First-principles data

compound; space group; experiment; theory; remark; longitudinal speed of sound in a polycrystal [km/s]; transverse speed of sound in a polycrystal [km/s]; elastic Debye temperature [K]
Sr-Pd-Ag compound Sr2PdAg; Fm-3m; -; PET-MAD-S 1.6 (machine-learned potential); -; 3.256; 1.632; 181.2
Co-Ni-Cu compound CoNiCu3; Cm; -; r²SCAN; -; 5.504; 2.807; 419.6
inverse perovskite Ba3PbO; -; -; GGA-PBEsol; -; 3.388; 2.022; 209.9
MgScNiCu; F-43m; -; PET-OMat-S (machine-learned potential); -; 5.188; 2.625; 350.8
hafnium zirconium oxide (HfZr3O); Pm-3m; -; MACE-MPA-0 (machine-learned potential); -; 4.851; 2.521; 316.0
zinc-blende InP; F-43m; longitudinal speed of sound = 5.13 km/s, transverse speed of sound = 3.1 km/s (zincblende, 300 K), Debye temperature = 321 K (zincblende, 0 K); MACE-MPA-0 (machine-learned potential); -; 4.856; 2.510; 279.8
chromium tungsten osmium sulfide (Cr5WOs2S8); P1; -; GGA-PBEsol; -; 5.907; 3.109; 432.1
manganese rhenium cadmium germanide (MnRe5Cd2Ge4); Cmmm; -; r²SCAN; not the ground state; 4.879; 2.677; 340.1
lanthanum yttrium lutetium silicide (LaY6LuSi8); Cm; -; GGA-PBEsol; -; 5.763; 3.458; 410.0
antiperovskite Sr3SnO; Pm-3m; -; MACE-MPA-0 (machine-learned potential); -; 4.461; 2.770; 301.3
MnCoCdSi; P4mm; -; GGA-PBEsol; -; 5.632; 3.104; 439.1
B19 TiAu martensite; -; -; r²SCAN; -; 4.204; 2.054; 267.9
magnesium iron carbide (MgFe3C); Pm-3m; -; SevenNet-0 (machine-learned potential); -; 6.595; 3.375; 505.0
Hf-Ni-Ru-Zn compound HfNi2Ru4Zn; Amm2; -; GGA-PBEsol; -; 5.330; 2.615; 367.5
platinum bismuth antimonide (Pt16BiSb); C2/m; -; GGA-PBEsol; -; 3.932; 1.570; 211.2
Sc-Fe-Ir-Rh compound ScFeIrRh; F-43m; -; PET-OMat-S (machine-learned potential); -; 4.905; 2.445; 329.3
Ba4Rh2AgAuN2; I4/mmm; -; GGA-PBEsol; -; 3.759; 2.002; 230.4
Ra4TeSH4; Cmmm; -; GGA-PBEsol; -; 2.791; 1.447; 162.3
zinc-blende MgSe; F-43m; -; HSE; -; 4.731; 2.324; 261.4
vanadium oxide (VO2); C2/m; VO2 (phase not stated): Debye temperature = 700 K (powder, calorimetric, insulating phase, evaluated at 150 K); r²SCAN; -; 7.478; 3.958; 606.4
vanadium copper telluride (V4CuTe8); F-43m; -; PET-OMat-S (machine-learned potential); -; 3.513; 2.046; 230.2
potassium iodide (KI); Fm-3m; longitudinal speed of sound = 2.623 km/s, transverse speed of sound = 1.375 km/s (rock salt, single crystal, 300 K, Hill average of single-crystal constants, ultrasonic pulse), Debye temperature = 132 K (cubic); r²SCAN; -; 2.623; 1.466; 137.1
Li3Lu3SeS5; Cm; -; GGA-PBEsol; -; 4.197; 2.483; 306.1
Fe2GeO5; Cmcm; -; GGA-PBEsol; -; 6.559; 3.571; 536.4
Nb-Co compound Nb2Co7; C2/m; -; GGA-PBEsol; -; 6.128; 3.084; 454.1
francium manganese bromide (FrMnBr3); P6_3/mmc; -; GGA-PBEsol; not the ground state; 2.129; 1.137; 118.8
Cs2ZnSnTe2Se2; C2; -; GGA-PBEsol; -; 2.445; 1.341; 137.2
bismuth selenide (Bi5Se8); F-43m; -; PET-OMat-S (machine-learned potential); -; 2.292; 0.896; 92.54
Ba-Sr-Pd-Ag compound BaSrPdAg; F-43m; -; PET-OMAD-S (machine-learned potential); -; 2.900; 1.504; 164.9
W-Co-Pt compound WCoPt2; I4/mmm; -; GGA-PBEsol; -; 5.099; 2.725; 377.5
B1 KCl; -; longitudinal speed of sound = 3.92 km/s (298 K), transverse speed of sound = 2.17 km/s (from the shear modulus and density), Debye temperature = 230 K (approximate); PET-OMAD-S (machine-learned potential); -; 3.899; 2.194; 232.9
antiperovskite Ba3SnO; -; -; MACE-MPA-0 (machine-learned potential); -; 3.641; 2.100; 216.1